Simulation summary

Crystal; Symmetry; System; experiment; Functional; Remark; Mean atomic volume [Å3/atom]
Ca4Ni3RuZn2; No. 8; -; -; PBEsol; -; 18.7
GaIn3S2Se4; No. 8; -; -; PBEsol; -; 31.6
boron monophosphide; No. 187; -1% axial strain in the [1-100] direction; unstrained BP (F-43m): volume 11.68 Å³/atom (diffraction); GFN1-xTB (tight binding); -; 15.8
Sr2OIBr; Ima2; +0.75% biaxial strain in the (100) plane; -; MACE-MPA-0 (machine-learned potential); -; 31.4
Ni5Zr; No. 65; +0.8% axial strain in the [010] direction; -; HSE06; -; 12.0
GaMnV; No. 107; -0.75% axial strain in the [001] direction; -; PET-OMat-S (machine-learned potential); -; 12.8
TaO2F; Imma; -; -; GAM; -; 15.4
TaNb2Sb3; I41md; -; -; HSE06; -; 20.8
PdIn2; I4/mcm; -0.8% biaxial strain in the (100) plane; -; HSE06; -; 20.6
IrNiTiZn; No. 119; -; -; PBEsol; -; 13.1
AlS2Tl; No. 15; -; -; LDA; doubtful: it relaxed to a cell whose proportions differ from the given one's by over 8%; 22.1
MgO6PbTi2; No. 25; -; -; HSE06; -; 13.0
H6PdRb2; No. 225; -1.6% axial strain in the [110] direction; -; r2SCAN; -; 17.1
BaRaSe2; No. 123; (1+1) SL; -; GAM; -; 40.5
TiPt4Al; Cmmm; +2% biaxial strain in the (001) plane; -; HSE06; -; 15.1
AlB2GaO7Sr; No. 146; -; -; r²SCAN0; -; 14.1